Simulation summary

SevenNet-0 (machine-learned potential) gives Ta₂CoAgCu₄ (Pmm2) ((1+1) SL) a ΔH_f of 0.13 eV/atom. r2SCAN+rVV10 gives YNi (P6₃/mmc) a cell volume per atom of 20.4 A^3/atom. In the lab, YNi (Pnma) shows a volume of 20.34 Å³/atom (diffraction). DFT (PBEsol) predicts that Zn₂HfSnO₆ (R3) ((1+1) SL) (remark: doubtful) has a reciprocal of the direction-averaged inverse hole effective mass of 3.578 mₑ. DFT (PBEsol) predicts that Cu₂InAlS₂Se₂ (P1) has a m_e* of 0.10 mₑ. HSE06 hybrid DFT gives Co₄Ni₄N (I4/mmm) ((1+1) SL) (remark: doubtful: it includes the strain energy of another functional's geometry) a ΔH_f of 0.03 eV/atom. HSE06 hybrid DFT gives KNaCu2TeSe (P-3m1) (2 + 2 superlattice) a ΔH_f of -0.75 eV/atom. N12 predicts that YLuGe2 (Pmma) (1 + 1 superlattice) has a cell volume per atom of 21.0 A^3/atom. r2SCAN meta-GGA predicts that a sheet of CaMgSbI (two layers, turned 180°, I over I) has an EA of 3.55 eV. r2SCAN meta-GGA gives Al₃BiTe₂ (I4/mmm) a density of states N(E) averaged over approximately E_F ± 0.4 eV of 0.307 states/eV per atom. r2SCAN meta-GGA predicts that BaNi2Ga (R-3m) has a ΔH_f of -0.33 eV/atom. DFT (PBEsol) predicts that VFeNiPt (P4/mmm) ((2+2) SL) (remark: doubtful) has a D_calc of 12.16 g/cm^3, a mean NN distance of 2.540 Å, a unit-cell edge length a of 3.685 Å, a c-axis lattice parameter of 14.50 Å, an average distance d_avg from Pt to the 12 nearest atoms of 2.647 Å and an average distance d_avg from Ni to the 12 nearest atoms of 2.537 Å. DFT (PBEsol) predicts that InSn (P4/mmm) ((1+1) SL) has a cell volume per atom of 25.9 A^3/atom. PBEsol+DMFT predicts that VZnCd2 (P4/mmm) has a largest screened d-shell local moment in the paramagnetic phase of 3.270 μ_B and a largest instantaneous d-shell magnetic moment of 3.578 μ_B. DFT (PBEsol) predicts that MnFeNi₄GaSi (P4/mmm) ((3+3) SL) has a ΔH_f of -0.32 eV/atom. optPBE-vdW predicts that Zn₂VS₄ (I-4) has a calculated band gap of 0.00 eV. MACE-MPA-0 (machine-learned potential) predicts that La₂Au₂AlInGa₄ (Pmm2) ((1+1) SL) has a bulk elastic modulus of 75 GPa. PBEsol+D3 predicts that ordered Mg₀.₇₅Zn₀.₂₅Se (P-43m) has a ΔH_f of -1.06 eV/atom. r2SCAN meta-GGA predicts that orthorhombic germanium monosulfide (remark: doubtful: it includes the strain energy of another functional's geometry) has a ΔH_f of -0.28 eV/atom. Experimentally, it has a formation enthalpy of -69 kJ/mol (298 K). r2SCAN meta-GGA predicts that ordered Cu₅Al₀.₅In₀.₅ (P-62m) ((2+2) SL) has a D_calc of 8.617 g/cm^3, a mean NN distance of 2.559 Å, a unit-cell edge length a of 4.516 Å, a c-axis lattice parameter of 16.96 Å, an average distance d_avg from Al to the 12 nearest atoms of 2.588 Å and an average distance d_avg from In to the 12 nearest atoms of 2.650 Å. r2SCAN meta-GGA gives Hf4C2TeSe (R3m) (1 + 1 superlattice) a D_calc of 11.77 g/cm^3, a mean NN distance of 2.441 Å, a unit-cell edge length a of 3.459 Å, a c-axis lattice parameter of 38.59 Å, an average distance d_avg from Se to the 6 nearest atoms of 2.775 Å and an average distance d_avg from Te to the 6 nearest atoms of 2.929 Å. DFT (PBEsol) gives Ag₂SiTeSe₂ (Cmc2₁) an onset of the high-absorption region (α ≥ 10/μm) of 1.667 eV, a reflectance (589 nm) of 32.35 %, an index of refraction n for 589 nm light of 3.399, a k (589 nm) of 0.864, an index of refraction n for 193 nm light of 1.893 and a k (193 nm) of 1.847. r2SCAN meta-GGA gives NaLiSc₂S₄ (P3m1) ((2+2) SL) a cell volume per atom of 19.3 A^3/atom. PET-OMat-S (machine-learned potential) predicts that CsRbCaMgSb₂ (Pmm2) ((1+1) SL) has a Debye temperature derived from elastic moduli of 169.4 K. HSE06 hybrid DFT predicts that MgCdY₆Al₄ (P4/mmm) ((1+1) SL) has a density of states N(E) averaged over approximately E_F ± 0.4 eV of 0.412 states/eV per atom. MACE-MPA-0 (machine-learned potential) predicts that YGaCO (P6₃mc) has a cell volume per atom of 13.7 A^3/atom. r2SCAN meta-GGA gives Ca₄AgAuN₂ (C2/m) ((2+2) SL) an average distance d_avg from Ag to the 2 nearest atoms of 2.810 Å and an average distance d_avg from Au to the 2 nearest atoms of 2.860 Å. r2SCAN+D3(BJ) gives a two-dimensional crystal of BSe (boron monoselenide) (2L, θ = 180°, Se atop Se) an EA of 2.95 eV. PET-MAD-S 1.6 (machine-learned potential) predicts that GeSe₂ (germanium diselenide) (I-42d) has a bulk elastic modulus of 21 GPa. HSE06 hybrid DFT gives Y₂Co₃RuSi₄ (P-4m2) a net magnetization of 0.08 μB per atom. DFT (PBEsol) gives Ti₃TlN (Pm-3m) a cell volume per atom of 14.4 A^3/atom. MS-B86bl predicts that Nb5RuSiGe (P-4m2) (2 + 2 superlattice) has a density of states N(E) averaged over approximately E_F ± 0.4 eV of 0.490 states/eV per atom. PBEsol+DMFT gives CoPt₃Al₂ (Cm) a largest screened d-shell local moment in the paramagnetic phase of 0.545 μ_B, a largest instantaneous d-shell magnetic moment of 1.517 μ_B and a ratio of the quasiparticle effective mass to the band mass of 1.585.